We ran DFT-PBE on trigonal GaAlAsSb (space group P3m1, #156) and found that its shear modulus (Hill average) is 33.27 GPa, its Young's modulus (Hill average) is 82.96 GPa, its elastic constant C11 is 104.4 GPa, its elastic constant C12 is 35.02 GPa and its elastic constant C13 is 23.46 GPa.

When Sn2GeN4 (space group P21/m) is calculated with DFT-PBEsol, the shear modulus (Hill average) is 41.05 GPa, the Young's modulus (Hill average) is 111.9 GPa, the Poisson's ratio (Hill average) is 0.363, the Vickers hardness (empirical estimate) is 6.198 GPa and the longitudinal speed of sound in a polycrystal is 5.771 km/s.

We ran MACE-MPA-0 (machine-learned potential) on trigonal ZrSiC2 (space group P3m1, #156) and found that its elastic constant C44 is 12.98 GPa.

When elpasolite Cs2NaInF6 is calculated with DFT-PBE, the volume is 18.6 Å³/atom. As measured, it has a volume of 17.65 Å³/atom (diffraction).